{"formula": "NbCrPbSrO6", "sg": "#216", "xc": "PBEsol", "enthalpy of formation [eV/atom]": -2.39}
{"formula": "rock-salt NbC", "sg": "Fm-3m", "xc": "r2SCAN", "N(E) within ~0.2 eV of E_F [states/eV per atom]": 0.354, "⟨v_F⟩ [10⁵ m/s]": 8.436}
{"formula": "TbTe2", "sg": "#129", "case": "+2.25% (001) biaxial strain", "xc": "PBEsol", "magnetic moment per atom [μB per atom]": 1.96}
{"formula": "AgAuSb3", "sg": "#5", "xc": "PBEsol", "N(E) within ~0.2 eV of E_F [states/eV per atom]": 0.435}
{"formula": "ordered In0.5Ga0.5S0.5Se0.5", "sg": "#187", "case": "-2% (0001) biaxial strain", "xc": "PBE+D3(BJ)", "cell volume per atom [Å^3/atom]": 24.4}
{"formula": "Cd2TeS", "sg": "Cm", "xc": "GLLB-SC", "calculated bandgap [eV]": 1.63}
{"formula": "GaAlP2", "sg": "P-4m2", "case": "+1% biaxial strain in the (001) plane", "xc": "PBE", "total (electronic + ionic) dielectric constant": 11.8}
{"formula": "ordered NiBiS1.5Se1.5", "sg": "#146", "xc": "r2SCAN+rVV10", "enthalpy of formation [eV/atom]": -0.28}
{"formula": "wurtzite aluminum nitride", "case": "-1% uniaxial deformation along [0001]", "xc": "PBE", "lowest optical phonon frequency at Γ (imaginary shown as negative) [cm⁻¹]": 239.8}
{"formula": "hexagonal WC", "sg": "P-6m2", "xc": "PET-OMAD-S (machine-learned potential)", "cell volume per atom [Å^3/atom]": 10.3, "experiment": "volume = 10.38 Å³/atom (300 K, diffraction)"}
{"formula": "W3NbS8", "sg": "#187", "case": "+2% uniaxial deformation along [0001]", "xc": "PBEsol", "N(E) within ~0.4 eV of E_F [states/eV per atom]": 0.188}
{"formula": "MgNiO2", "sg": "Fd-3m", "xc": "MACE-MPA-0 (machine-learned potential)", "bulk modulus B [GPa]": 167}
{"formula": "SrCaTi2O6", "sg": "Cmmm", "case": "+2% biaxial strain in the (001) plane", "xc": "r2SCAN", "maximum distance from O to its first-shell neighbors [Å]": 1.994, "out-of-plane strain normal to (001) [%]": -1.294}
{"formula": "CoPt2PdSi4", "sg": "Pm", "xc": "r2SCAN", "lattice parameter a [Å]": 5.402, "b [Å]": 3.496, "c-axis lattice parameter [Å]": 5.957, "ρ_calc [g cm⁻³]": 9.859, "nearest-neighbor distance averaged over all atoms [Å]": 2.353, "interaxial angle β in the conventional cell [°]": 90.25}
{"formula": "smithsonite (ZnCO3)", "sg": "R-3c", "case": "+3% biaxial strain in the (10-10) plane", "xc": "PET-OMat-S (machine-learned potential)", "cell volume per atom [Å^3/atom]": 10.2, "experiment": "unstrained ZnCO3 (R-3c): volume = 9.39 Å³/atom (diffraction)"}
{"formula": "WZ indium arsenide", "case": "+2.4% (11-20) biaxial strain", "xc": "r2SCAN+D3(BJ)", "calculated bandgap [eV]": 0.00, "experiment": "InAs (wurtzite, P63mc): band gap = 0.44 eV (nanostructure, 300 K, polarized photocurrent spectroscopy)"}
{"formula": "As2S3 (arsenic trisulfide)", "case": "two-dimensional structure", "xc": "TPSS", "EA [eV]": 4.34}
{"formula": "NiScO3", "sg": "#99", "xc": "PBEsol", "cell volume per atom [Å^3/atom]": 10.4}
{"formula": "Ti2SbAsTe5", "sg": "#156", "xc": "LAK", "N(E) within ~0.2 eV of E_F [states/eV per atom]": 0.737}
{"formula": "silicon-XII", "case": "-1% (0001) biaxial strain", "xc": "PBEsol", "calculated bandgap [eV]": 0.00, "experiment": "unstrained Si (Fd-3m): band gap = 1.11 eV (300 K)"}
{"formula": "CsBr", "sg": "Fm-3m", "case": "on the lattice of CsI", "xc": "LDA", "remark": "without LO-TO splitting", "highest Γ-point phonon frequency [cm⁻¹]": 49, "experiment": "unstrained CsBr (Pm-3m): highest zone-centre phonon = 76.39 cm⁻¹ (measured phonon dispersion)"}
{"formula": "ZrCl4 (zirconium tetrachloride)", "sg": "#13", "xc": "PBE+D3(BJ)", "cell volume per atom [Å^3/atom]": 27.2, "experiment": "volume = 27.82 Å³/atom (diffraction)"}
{"formula": "ZrPbSr2O6", "sg": "#225", "case": "at 5 GPa", "xc": "PBEsol", "remark": "without LO-TO splitting", "highest Γ-point phonon frequency [cm⁻¹]": 839}
{"formula": "V3Li3S5Se", "sg": "#8", "case": "(001) biaxial strain, ε_∥ = +1.5%, ε_⊥ = 0", "xc": "PBEsol", "nearest-neighbor distance averaged over all atoms [Å]": 2.385, "minimum distance from S to its nearest neighbors [Å]": 2.240, "maximum distance from S to its first-shell neighbors [Å]": 2.694}
{"formula": "SnAgNaBaSe4", "sg": "#5", "case": "at 4 GPa", "xc": "PBE", "remark": "doubtful; without LO-TO splitting", "highest Γ-point phonon frequency [cm⁻¹]": 245}
{"formula": "NiWO4", "sg": "P2/c", "xc": "PBEsol", "remark": "not the ground state", "lowest optical phonon frequency at Γ (imaginary shown as negative) [cm⁻¹]": 97.87}
{"formula": "InB3N4", "sg": "#187", "xc": "r2SCAN+rVV10", "N(E) within ~0.2 eV of E_F [states/eV per atom]": 0.078}
{"formula": "InGa3Al2P6", "sg": "P-4m2", "xc": "PBE+D3(BJ)", "calculated smallest direct gap [eV]": 1.499}
{"formula": "InS (indium monosulfide)", "sg": "#12", "xc": "PBE+D3(BJ)", "mean distance d_avg of the 3 nearest atoms from the S site [Å]": 2.585}
{"formula": "Fe2Ge2O7", "sg": "#12", "xc": "PBE+U", "magnetic moment per atom [μB per atom]": 0.00}
{"formula": "Cd3Sn5O8", "sg": "Imm2", "xc": "PBE+D3(BJ)", "enthalpy of formation [eV/atom]": -1.12}
{"formula": "Ga2B2N3As", "sg": "#187", "case": "in the Al2B2N3As lattice", "xc": "rev-vdW-DF2", "nearest-neighbor distance averaged over all atoms [Å]": 1.791, "mean distance d_avg of the 3 nearest atoms from the Ga site [Å]": 1.791}